Calculated properties

baddeleyite TiO$_2$ | PBEsol | lattice constant a: 4.784 Å | lattice constant b: 4.866 Å | lattice constant c: 5.005 Å | density: 4.624 g/cm³ | mean distance to the nearest neighbour: 1.914 Å | β of the conventional cell: 100.0 ° [experimental value: density 4.72 g/cm³ (akaogiite)]
Rb2PdC2 (space group P-3m1), P substituting for C, under -0.75% of biaxial strain in the (0001) plane, 1 in 12 | PBE | lattice constant a: 5.415 Å | lattice constant c: 5.401 Å | mean distance from the doped site to its nearest neighbour: 1.621 Å | change in volume per atom: 1.872 %
Y$_2$Sc$_2$InN$_5$ (space group R$\bar{3}$m), selenium incorporated on the nitrogen sublattice (Se$_\text{N}$) (next to 6 Sc), doped with 20% selenium | r2SCAN | lattice constant a: 3.425 Å | lattice constant c: 42.93 Å | mean distance from the doped site to its 6 nearest neighbours: 2.715 Å | change in volume per atom: 12.16 %
Pt6ZnSn (space group P4/mmm), Ga substituting for Zn, 1 in 4 | PBE | lattice constant a: 5.652 Å | lattice constant c: 3.994 Å | mean distance from the doped site to its 12 nearest neighbours: 2.807 Å | change in volume per atom: 0.090 %
V$_3$Al (space group Pm$\bar{3}$n), gallium incorporated on the aluminum sublattice (Ga$_\text{Al}$), site fraction 1/8 | PBE | lattice constant a: 4.814 Å | mean distance from the doped site to its 12 nearest neighbours: 2.696 Å | change in volume per atom: -0.142 %
CoFe (space group P2/c) | PBEsol | lattice constant a: 2.431 Å | lattice constant b: 7.924 Å | lattice constant c: 4.849 Å | density: 8.658 g/cm³ | mean distance to the nearest neighbour: 2.419 Å | β of the conventional cell: 109.5 ° [experimental value: CoFe (wairauite, Pm-3m): density 8.23 g/cm³ (calculated from X-ray cell)]
MgZnW$_2$O$_8$ (space group P2), chlorine incorporated on the oxygen sublattice (Cl$_\text{O}$) (site 3 of 4), site fraction 1/16 | PBE | lattice constant a: 4.816 Å | lattice constant b: 5.831 Å | lattice constant c: 5.147 Å | mean distance from the doped site to its nearest neighbour: 2.372 Å | change in volume per atom: 5.798 %
gamma-InSe (space group R3m) | PBE+D3(BJ) | lattice constant a: 4.045 Å | lattice constant c: 24.83 Å | density: 5.486 g/cm³ | mean distance to the nearest neighbour: 2.662 Å | mean distance from Se to its 3 nearest neighbours: 2.662 Å [experimental value: a = 4.001 Å (γ, single crystal), density 5.59 g/cm³ (rhombohedral)]
ordered Hf$_{0.75}$Zr$_{0.25}$O$_2$ (space group Pmm2), nitrogen incorporated on the oxygen sublattice (N$_\text{O}$) (site 2 of 6), site fraction 1/16 | PBEsol | lattice constant a: 3.572 Å | lattice constant b: 7.238 Å | lattice constant c: 5.132 Å | mean distance from the doped site to its 2 nearest neighbours: 2.078 Å | change in volume per atom: 0.647 %
MgCrO$_4$ (space group Cmcm) | PBEsol | lattice constant a: 5.474 Å | lattice constant b: 8.330 Å | lattice constant c: 6.361 Å [experimental value: a = 5.497, b = 8.368, c = 6.147 Å (diffraction, on the paper's own axes)]
cubic perovskite CsHgF$_3$ | PBE | lattice constant a: 4.673 Å | density: 6.355 g/cm³ | mean distance to the nearest neighbour: 2.530 Å | mean distance from Hg to its 6 nearest neighbours: 2.336 Å [experimental value: a = 4.57 Å]
Li$_4$TiO$_4$ (space group Cmcm) | PBE | lattice constant a: 7.965 Å | lattice constant b: 7.448 Å | lattice constant c: 6.173 Å
TiPtSTe$_3$ (space group Pm) | PBE+D3(BJ) | lattice constant a: 5.952 Å | lattice constant b: 3.761 Å | lattice constant c: 6.252 Å
ordered Ge$_{1.5}$Si$_{1.5}$N$_4$ (space group Pm), antimony incorporated on the germanium sublattice (Sb$_\text{Ge}$) (site 2 of 3), site fraction 1/6 | PBEsol | lattice constant a: 8.015 Å | lattice constant b: 3.028 Å | lattice constant c: 7.798 Å | mean distance from the doped site to its 4 nearest neighbours: 2.049 Å | change in volume per atom: 2.625 %
wurtzite MgTe (space group P63mc) | r2SCAN | lattice constant a: 4.573 Å | lattice constant c: 7.452 Å [experimental value: a = 4.54, c = 7.395 Å]
post-perovskite CaRhO$_3$ | r2SCAN | lattice constant a: 3.114 Å | lattice constant b: 9.815 Å | lattice constant c: 7.296 Å [experimental value: a = 3.101, b = 9.855, c = 7.264 Å (powder X-ray diffraction, on the paper's own axes)]
Ru2PSb (space group Pmn21), Se substituting for P, 12.5% Se | PBE | lattice constant a: 3.221 Å | lattice constant b: 6.377 Å | lattice constant c: 6.289 Å | mean distance from the doped site to its 6 nearest neighbours: 2.577 Å | change in volume per atom: 1.469 %
hP12-WB$_2$ (space group P6$_3$/mmc), phosphorus incorporated on the boron sublattice (P$_\text{B}$) (site 2 of 3), site fraction 1/32 | PBE | lattice constant a: 3.035 Å | lattice constant c: 14.17 Å | mean distance from the doped site to its 3 nearest neighbours: 1.864 Å | change in volume per atom: 1.846 %
Ge2Sb2Te5 (space group Cm) | r2SCAN (remark: doubtful: the k-mesh, or the interpolation on it, may be too coarse) | lattice constant a: 13.63 Å | lattice constant b: 5.974 Å | lattice constant c: 9.667 Å | density: 5.894 g/cm³ | mean distance to the nearest neighbour: 2.823 Å | mean distance from Sb to its 6 nearest neighbours: 3.104 Å [experimental value: Ge2Sb2Te5 (trigonal, P-3m1): density 6.441 g/cm³ (X-ray density)]
WRu$_3$O$_8$ (space group Pmmm) | r2SCAN | lattice constant a: 3.069 Å | lattice constant b: 6.443 Å | lattice constant c: 6.507 Å
Ta$_2$O$_5$ (space group Cmmm), nitrogen incorporated on the oxygen sublattice (N$_\text{O}$) (site 3 of 3), site fraction 1/20 | LDA | lattice constant a: 3.814 Å | lattice constant b: 13.02 Å | lattice constant c: 3.855 Å | mean distance from the doped site to its 2 nearest neighbours: 1.926 Å | change in volume per atom: 0.552 %
ordered In$_{0.75}$Ga$_{0.25}$P (space group Amm2), selenium incorporated on the phosphorus sublattice (Se$_\text{P}$) (next to 2 Ga and 2 In), doped with 6.25% selenium | r2SCAN | lattice constant a: 4.134 Å | lattice constant b: 8.222 Å | lattice constant c: 11.66 Å | mean distance from the doped site to its 4 nearest neighbours: 2.687 Å | change in volume per atom: 1.799 %
In2ScAlN4 (space group Pm), O substituting for N (next to 3 In and 1 Sc), 6.25% O | PBEsol | lattice constant a: 5.879 Å | lattice constant b: 3.381 Å | lattice constant c: 5.918 Å | mean distance from the doped site to its 4 nearest neighbours: 2.138 Å | change in volume per atom: 0.552 %
NbSbI (space group P-6m2) | rev-vdW-DF2 | lattice constant a: 3.468 Å | lattice constant c: 14.66 Å